DFT results

RPBE gives Mo2VSi6 (Fmmm, orthorhombic) (+1.5% (100) biaxial strain) an electronic DOS in a window of about ±0.2 eV centered on the Fermi energy of 0.360 states/eV per atom.
In experiments on TiB2 (P6/mmm), the formation enthalpy is -77.4 kcal/mol (298 K, oxygen bomb calorimetry). SCAN predicts that hexagonal TiB2 (remark: doubtful: it includes the strain energy of another functional's geometry) has a formation energy from the elements of -1.1 eV/atom.
MACE-MPA-0 (machine-learned potential) predicts that ZrHfSi2O8 (P-4m2, tetragonal) has a cell volume per atom of 11 Å³ per atom.
PBEsol predicts that TlCr2 (I4/mmm, tetragonal) has a cell volume per atom of 15 Å³ per atom.
Measurements on unstrained CdGa2Se4 (I-4) find an electron mass of 0.14 m_e (single crystal, 13 K, analysis of measured exciton spectra). PBE+D3 predicts that defect chalcopyrite CdGa2Se4 (I-4) (+0.75% biaxial strain in the (110) plane) has an electron band mass of 0.14 m0.
r²SCAN predicts that TiSnPb2O6 (Fm-3m, cubic) (under an applied pressure of 6 GPa) has a cell volume per atom of 12 Å³ per atom.
optB86b-vdW gives VC (Fm-3m) (on the lattice of TaC) (remark: without LO-TO splitting) a highest-frequency Γ mode without LO–TO splitting of 298 1/cm.
LDA gives CaCu5-type YCu5 (P6/mmm) (remark: doubtful: it includes the strain energy of another functional's geometry) a formation energy from the elements of -0.2 eV/atom.
Experiment gives NaS (P63/mmc) a formation enthalpy of -398 kJ/mol for Na2S2, or -1.03 eV/atom (powder, 298.15 K, experimental value quoted from the National Bureau of Standards tables). LDA predicts that beta-NaS (P63/mmc) (remark: doubtful: it includes the strain energy of another functional's geometry) has a formation energy from the elements of -0.9 eV/atom.
PET-OMat-S (machine-learned potential) predicts that Fe2CoMn (Cmcm) has a formation energy from the elements of 0.0 eV/atom.
LDA gives SnGeO2 (P4/nmm, tetragonal) a wavenumber of the lowest-lying optical phonon at the Brillouin zone centre (negative if imaginary) of 51.56 1/cm.
EAM (force field) predicts that CuPtCo (P3m1, trigonal) (remark: without LO-TO splitting) has a highest-frequency Γ mode without LO–TO splitting of 262 1/cm.
HSE03 predicts that a 2D sheet of BiSbSe2Te has a calculated smallest direct gap of 1.508 eV.
PBE+D3(BJ) gives Ga4Te3S (P3m1, trigonal) (-2% (0001) biaxial strain) a strain perpendicular to the (0001) plane of 1.216 %.
PET-OMAD-S (machine-learned potential) predicts that Ge4SSe2Te (C2/m, monoclinic) has a formation energy from the elements of -0.2 eV/atom.
optB88-vdW predicts that Pb2Co3S2 (R-3m, rhombohedral) has a formation energy from the elements of -0.3 eV/atom.
In the lab, unstrained TiO2 (anatase, I41/amd) shows an electron mass of 1 m_e (smallest effective mass, slightly oxygen-deficient). PBEsol predicts that TiO2-II ([001] axis strained by +1.6%, remaining dimensions unchanged) (remark: doubtful) has an electron band mass of 1.86 m0.
PBE predicts that TiGe2 (I4/mmm) has a formation energy from the elements of -0.3 eV/atom.
In experiments on FePt (P4/mmm) at ambient pressure, the volume is 13.70 Å³/atom (diffraction). MACE-MPA-0 (machine-learned potential) gives FePt (Pm-3m, cubic) (under an applied pressure of 7.5 GPa) a cell volume per atom of 14 Å³ per atom.
PBEsol gives GaAlNSb (P3m1) a cell volume per atom of 17 Å³ per atom.
optB86b-vdW predicts that a 2D sheet of PtHfS2Te2 has an electronic DOS in a window of about ±0.2 eV centered on the Fermi energy of 0.299 states/eV per atom.
PBEsol gives Cu7InO4 (C2/m, monoclinic) (+0.75% (001) biaxial strain) a cell volume per atom of 14 Å³ per atom.
PBEsol+U gives CrF3 (R-3c, rhombohedral) (+1.2% (0001) biaxial strain) a cell volume per atom of 12 Å³ per atom.
r²SCAN gives Sn2FeMn5 (Amm2, orthorhombic) (with the lattice vectors of Mn5FeGe2) a total magnetic moment per atom of 2.4 μ_B/atom.